formula, space group, case, measured, method, result
ZrSSe, #164, under 2 GPa pressure, -, rev-vdW-DF2, lattice parameter a 3.668 Å; cell length c 11.60 Å; theoretical density 4.969 g/cm^3; ⟨dNN⟩ 2.618 Å; Zr-site bond length averaged over the 6 nearest neighbours 2.618 Å
MoReS2Se2, #187, "biaxial ε∥ = -1%, (0001) plane", -, r2SCAN+D3(BJ), lattice parameter a 3.164 Å; cell length c 12.80 Å; theoretical density 7.548 g/cm^3; ⟨dNN⟩ 2.461 Å; shortest center-to-vertex distance in the S coordination polyhedron 2.401 Å; longest center-to-vertex distance in the S coordination polyhedron 2.401 Å
MgAg2, Cmcm, -, -, DFT-PBEsol, lattice parameter a 8.803 Å; b-axis length 4.926 Å; cell length c 4.766 Å; theoretical density 7.714 g/cm^3; ⟨dNN⟩ 2.814 Å; shortest center-to-vertex distance in the Mg coordination polyhedron 2.814 Å
AgAu3O2, R-3m, +1.5% biaxial strain in the (0001) plane, -, DFT-PBEsol, lattice parameter a 6.086 Å; cell length c 9.742 Å; theoretical density 11.65 g/cm^3; ⟨dNN⟩ 2.059 Å; shortest center-to-vertex distance in the Ag coordination polyhedron 2.250 Å; longest center-to-vertex distance in the Ag coordination polyhedron 2.250 Å
SnSi4Ge5, #119, -, -, DFT-PBEsol, lattice parameter a 3.994 Å; cell length c 28.26 Å; theoretical density 4.378 g/cm^3; ⟨dNN⟩ 2.429 Å; shortest center-to-vertex distance in the Sn coordination polyhedron 2.582 Å; longest center-to-vertex distance in the Sn coordination polyhedron 2.582 Å
SnSi6Ge7, C2, -0.5% biaxial strain in the (100) plane, -, DFT-PBEsol, lattice parameter a 12.59 Å; b-axis length 5.589 Å; cell length c 8.834 Å; theoretical density 4.294 g/cm^3; ⟨dNN⟩ 2.407 Å; shortest center-to-vertex distance in the Si coordination polyhedron 2.389 Å
Ru2IrAg, #25, "biaxial ε∥ = -0.5%, (001) plane", -, DFT-PBEsol, lattice parameter a 2.699 Å; b-axis length 17.62 Å; cell length c 4.793 Å; theoretical density 14.63 g/cm^3; ⟨dNN⟩ 2.628 Å; shortest center-to-vertex distance in the Ru coordination polyhedron 2.577 Å
merenskyite (palladium ditelluride), -, "biaxial ε∥ = +3.6%, (0001) plane", "unstrained PdTe2 (CdI2 type, P-3m1): density = 8.29 g/cm³ (polycrystal); unstrained PdTe2 (merenskyite, P-3m1): a = 4.037, c = 5.132 Å", DFT-PBEsol, lattice parameter a 4.184 Å; cell length c 4.856 Å; theoretical density 8.155 g/cm^3; ⟨dNN⟩ 2.732 Å; shortest center-to-vertex distance in the Pd coordination polyhedron 2.732 Å; longest center-to-vertex distance in the Pd coordination polyhedron 2.732 Å
Sc3Al2N5, #166, "biaxial ε∥ = -3%, (0001) plane", -, DFT-PBE, lattice parameter a 2.987 Å; cell length c 38.06 Å; theoretical density 4.384 g/cm^3; ⟨dNN⟩ 2.127 Å; shortest center-to-vertex distance in the Al coordination polyhedron 2.064 Å; longest center-to-vertex distance in the Al coordination polyhedron 2.086 Å
CsRbOs4O12, I-4m2, -, -, DFT-PBEsol, lattice parameter a 7.151 Å; cell length c 10.11 Å; theoretical density 7.525 g/cm^3; ⟨dNN⟩ 2.028 Å
CoNiGeSi, #25, -2.25% uniaxial deformation along [100], -, DFT-PBEsol, lattice parameter a 2.864 Å; b-axis length 3.418 Å; cell length c 14.41 Å; theoretical density 7.710 g/cm^3; ⟨dNN⟩ 2.345 Å; shortest center-to-vertex distance in the Ge coordination polyhedron 2.379 Å
PbAl2SnO6, #121, under 10 GPa pressure, -, DFT-PBE, lattice parameter a 5.252 Å; cell length c 7.479 Å; theoretical density 7.662 g/cm^3; ⟨dNN⟩ 1.987 Å; Sn-site bond length averaged over the 4 nearest neighbours 2.106 Å
RbGd2Ag3Te5, #63, -, "a = 4.548, b = 16.06, c = 18.417 Å (293 K, diffraction, on the paper's own axes)", PBE+U, lattice parameter a 4.607 Å; b-axis length 16.28 Å; cell length c 18.61 Å
rutile TaO2, P42/mnm, at 3 GPa, "TaO2 (tetragonal, P42/mnm) at ambient pressure: a = 4.709, c = 3.065 Å, density = 10 g/cm³ (298 K)", DFT-PBEsol, lattice parameter a 4.938 Å; cell length c 2.843 Å; theoretical density 10.20 g/cm^3; ⟨dNN⟩ 2.000 Å; shortest center-to-vertex distance in the Ta coordination polyhedron 2.000 Å; longest center-to-vertex distance in the Ta coordination polyhedron 2.061 Å
Ga3AlAsP2Sb, #25, -, -, DFT-PBEsol, lattice parameter a 4.003 Å; b-axis length 8.017 Å; cell length c 5.663 Å; theoretical density 4.521 g/cm^3; ⟨dNN⟩ 2.422 Å
Sc2InGaO6, #146, -1.2% uniaxial deformation along [11-20], -, DFT-PBEsol, lattice parameter a 5.276 Å; cell length c 14.23 Å; theoretical density 5.424 g/cm^3; ⟨dNN⟩ 2.011 Å; shortest center-to-vertex distance in the In coordination polyhedron 2.118 Å; longest center-to-vertex distance in the In coordination polyhedron 2.282 Å
WMoO6, P4mm, at 4.5 GPa, -, DFT-PBE, lattice parameter a 5.303 Å; cell length c 3.963 Å; theoretical density 5.598 g/cm^3; ⟨dNN⟩ 1.818 Å; shortest center-to-vertex distance in the O coordination polyhedron 1.718 Å; longest center-to-vertex distance in the O coordination polyhedron 1.901 Å
lead(II) selenide, -, 2D sheet, -, DFT-PBEsol, lattice parameter a 4.322 Å; ⟨dNN⟩ 2.786 Å; distance between the outermost atomic planes 2.826 Å; shortest center-to-vertex distance in the Pb coordination polyhedron 2.786 Å; longest center-to-vertex distance in the Pb coordination polyhedron 3.057 Å
wurtzite gallium(III) phosphide, -, "biaxial ε∥ = +0.75%, (0001) plane", "GaP (P63mc): a = 3.842, c = 6.335 Å (nanostructure, synchrotron X-ray diffraction); unstrained GaP (zinc blende, F-43m): density = 4.1 g/cm³ (direct measurement)", DFT-PBE, lattice parameter a 3.909 Å; cell length c 6.376 Å; theoretical density 3.962 g/cm^3; ⟨dNN⟩ 2.393 Å; shortest center-to-vertex distance in the Ga coordination polyhedron 2.393 Å; longest center-to-vertex distance in the Ga coordination polyhedron 2.394 Å
zinc silicon nitride, #187, under 6 GPa pressure, -, r2SCAN+D3(BJ), lattice parameter a 3.098 Å; cell length c 5.234 Å; theoretical density 4.637 g/cm^3; ⟨dNN⟩ 1.789 Å; shortest center-to-vertex distance in the N coordination polyhedron 1.789 Å; longest center-to-vertex distance in the N coordination polyhedron 1.789 Å
Ge4STeSe2, Pm, -, -, rVV10, lattice parameter a 4.573 Å; b-axis length 3.973 Å; cell length c 11.30 Å; theoretical density 4.917 g/cm^3; ⟨dNN⟩ 2.587 Å; β (conventional cell) 90.76 °
LiCd5O3F5, #160, -, -, DFT-PBEsol, lattice parameter a 6.696 Å; cell length c 16.11 Å; theoretical density 5.670 g/cm^3; ⟨dNN⟩ 2.146 Å
Hf2TiO6, #139, under 4 GPa pressure, -, DFT-PBEsol, lattice parameter a 3.490 Å; cell length c 14.81 Å; theoretical density 9.218 g/cm^3; ⟨dNN⟩ 2.128 Å; shortest center-to-vertex distance in the Ti coordination polyhedron 2.107 Å; longest center-to-vertex distance in the Ti coordination polyhedron 2.107 Å
HfZrCN, R3m, -, -, DFT-PBEsol, lattice parameter a 3.242 Å; cell length c 15.90 Å; theoretical density 10.18 g/cm^3; ⟨dNN⟩ 2.283 Å; shortest center-to-vertex distance in the Zr coordination polyhedron 2.298 Å; longest center-to-vertex distance in the Zr coordination polyhedron 2.316 Å